r²SCAN gives shandite-type Ni3Pb2Se2 (R-3m) a volume of 19 Å³ per atom. In experiments on it, the volume is 18.59 Å³/atom (diffraction).
r²SCAN+D4 gives As₃F₁₃ (P1, No. 1) a calculated band gap of 5.3 eV.
r²SCAN predicts that I-copper tungsten sulfide has a mass that the first step takes up as O2 of 10.9 %.
r²SCAN gives CdPdF₄ (P2₁/c, No. 14) a largest atomic moment of 1.39 μB, a magnetisation of 0.00 T and a lead of parallel spins over the best other order of -38 meV per magnetic atom.